{"formula": "CoMnY₂O₆", "sg": "P6̄m2", "xc": "PBE", "remark": "not the ground state", "total magnetic moment per atom [μB per atom]": 0.57}
{"formula": "AlCoAgF₆", "sg": "P321", "xc": "r2SCAN", "total magnetic moment per atom [μB per atom]": 0.33}
{"formula": "Nb₄Ni₂K₂O₁₃", "sg": "C2/m", "xc": "PBE+U", "total magnetic moment per atom [μB per atom]": 0.19}
{"formula": "CaCrGeO5", "sg": "C2/c", "xc": "PBE+U", "total magnetic moment per atom [μB per atom]": 0.25}
{"formula": "TiHfNi₂O₆", "sg": "R3", "case": "-0.8% equibiaxial strain in (0001)", "xc": "PBEsol", "total magnetic moment per atom [μB per atom]": 0.40}
{"formula": "NbVO₄", "sg": "Cmmm", "case": "-1% equibiaxial strain in (100)", "xc": "PBE", "total magnetic moment per atom [μB per atom]": 0.31}
{"formula": "B1 CrN", "xc": "LDA", "remark": "not the ground state", "total magnetic moment per atom [μB per atom]": 0.65}
{"formula": "TiCrN2", "sg": "P-3m1", "case": "-1% biaxial strain in the (0001) plane", "xc": "PBEsol", "total magnetic moment per atom [μB per atom]": 0.53}
{"formula": "MnFe2Ni9", "sg": "P-3m1", "case": "+1.5% uniaxial strain along [11-20]", "xc": "PBEsol", "total magnetic moment per atom [μB per atom]": 1.20}
{"formula": "NiPdMnFe", "sg": "Pmmm", "xc": "PBEsol", "total magnetic moment per atom [μB per atom]": 1.77}
{"formula": "Co₈TaTi₃", "sg": "R3m", "xc": "MS2", "remark": "doubtful", "total magnetic moment per atom [μB per atom]": 0.55}
{"formula": "Ag₃V", "sg": "Pm3̄m", "case": "-1% [111] uniaxial strain", "xc": "PW91", "total magnetic moment per atom [μB per atom]": 0.87}
{"formula": "Fe", "sg": "P4₁32", "xc": "r2SCAN", "total magnetic moment per atom [μB per atom]": 2.59, "observed": "Fe (bcc, Im-3m): saturation moment per atom = 2.2 μB"}
{"formula": "AlAg₂Co", "sg": "P3m1", "case": "under 10 GPa pressure", "xc": "optB86b-vdW", "total magnetic moment per atom [μB per atom]": 0.16}
{"formula": "CoMnF₄", "sg": "P4̄m2", "xc": "PBE+U", "total magnetic moment per atom [μB per atom]": 0.00}
{"formula": "Mn₂Ba₃O₈", "sg": "R3̄m", "case": "+1% [0001] uniaxial strain", "xc": "PBEsol", "total magnetic moment per atom [μB per atom]": 0.31}